crystal & space group & case & theory & remark & result & experiment \\
\hline
Ta2RuPt & Cmmm & - & r²SCAN & - & average volume per atom 16 Å^3/atom & - \\
MoCl$_{6}$ & P$\bar{3}$1m & at a pressure of 0.5 GPa & GW (G₀W₀@r2SCAN) & - & calculated direct gap E$_{g}$,dir 2.516 eV & - \\
BaLiPt & P4/nmm & - & GGA-PBEsol & - & K$_{0}$ 40 GPa & - \\
LaYNi2Ge4 & Amm2 & +1.5% biaxial strain in the (001) plane & r²SCAN & - & cell parameter a 4.237 Å; unit-cell edge length b 4.281 Å; length of lattice vector c 16.52 Å; density 7.046 g/cc; average nearest-neighbor distance ⟨d$_{NN}$⟩ 2.545 Å; smallest first-neighbour distance of lanthanum 3.196 Å & - \\
C40 VSi$_{2}$ & - & - & MVS & - & calculated electronic band gap 0.0 eV & band gap 0 eV (a metal, no gap) \\
Sc$_{4}$NiZnAlGa & R3m & - & PET-OMat-S (machine-learned potential) & - & lowest q = 0 optical phonon frequency ν$_{opt}$ (minus sign if imaginary) 25.94 cm^-1 & - \\
Ni$_{8}$FeCo & Cmmm & in the unit cell of Rh$_{8}$FeCo & GGA-PBEsol & - & net spin moment 1.0 μB/atom & - \\
CsHgScF6 & P312 & - & OFR2 & - & average volume per atom 20 Å^3/atom & - \\
In$_{2}$GeS & Pmn2$_{1}$ & at a pressure of 6 GPa & r²SCAN & - & average volume per atom 21 Å^3/atom & - \\
Pb4TiRuO8 & Cmmm & - & r²SCAN & - & density 9.235 g/cc; average nearest-neighbor distance ⟨d$_{NN}$⟩ 2.127 Å; cell parameter a 5.597 Å; unit-cell edge length b 12.79 Å; length of lattice vector c 5.557 Å; Pb-site bond length averaged over the 9 nearest neighbours 2.731 Å & - \\
Al$_{3}$Co$_{4}$Ag & P3m1 & - & r²SCAN & - & net spin moment 0.8 μB/atom & - \\
MoIrCo5Al & Amm2 & - & AM05 & doubtful: it includes the strain energy of another functional's geometry & formation enthalpy -0.1 eV per atom & - \\
Cd$_{2}$Zn$_{3}$Se$_{3}$Te$_{2}$ & R3m & - & GW (G₀W₀@r2SCAN) & - & calculated direct gap E$_{g}$,dir 0.996 eV & - \\
Co$_{4}$PdAl$_{5}$ & P4/mmm & - & DFT-LDA & doubtful: it includes the strain energy of another functional's geometry & formation enthalpy -0.7 eV per atom & - \\
HfTaNb$_{2}$S$_{8}$ & C2/m & - & rVV10 & - & average DOS within approximately ±0.4 eV of the Fermi level 0.392 states/eV per atom; Hill shear modulus 29.95 GPa; Young's modulus (Voigt–Reuss–Hill average) 73.89 GPa; polycrystalline Poisson's ratio ν (Hill average) 0.234 & - \\
BaSr$_{4}$Mg$_{4}$ & I4/mmm & - & SevenNet-l3i5 (machine-learned potential) & doubtful: it relaxed to a cell whose proportions differ from the given one's by over 8%; without LO-TO splitting & highest phonon wavenumber at q = 0 (without LO–TO splitting) 154 cm^-1 & - \\
CoW & Pm$\bar{3}$m & - & r²SCAN & not the ground state & average DOS within approximately ±0.2 eV of the Fermi level 0.675 states/eV per atom; mean magnitude of the group velocity on the Fermi surface 4.944 10⁵ m/s; spin polarisation of the electronic states near the Fermi level 15.82 %; largest on-site spin moment 1.809 μB & - \\
ZrS$_{3}$ & P2$_{1}$/m & +2.25% shear deformation between [001] and [010] & SCAN+rVV10 & - & hole eff. mass (directional harmonic avg.) 0.709 m_e; energy difference ΔE with respect to the unstrained lattice 0.515 meV/atom; σ$_{shear}$ 0.377 GPa & unstrained ZrS3 (P21/m): hole mass 0.49 m_e (along a, nano-ARPES) \\
Ru$_{2}$Cu$_{7}$ & Immm & - & MACE-MPA-0 (machine-learned potential) & without LO-TO splitting & highest phonon wavenumber at q = 0 (without LO–TO splitting) 215 cm^-1 & - \\
Ir$_{3}$Rh$_{3}$Pt$_{2}$Al$_{8}$ & Fmm2 & Fmm2 atomic arrangement with 71% mixed pairs & GGA-PBEsol & - & formation enthalpy -1.0 eV per atom & - \\
Mo$_{2}$SSe$_{3}$ & Pmm2 & - & GFN1-xTB (tight binding) & doubtful: it relaxed to a cell whose proportions differ from the given one's by over 8% & total-energy difference E − E(ordered P21/m) -5.980 meV/atom & - \\
BaLaNS & Pca2$_{1}$ & - & AM05 & - & calculated direct gap E$_{g}$,dir 1.349 eV & - \\
SnTiSe4 & P-42c & at 1.5 GPa & HSE & doubtful & calculated electronic band gap 0.3 eV & - \\
AgCuBrI & P3m1 & - & HSE & - & electron effective mass m* 0.23 m_e & - \\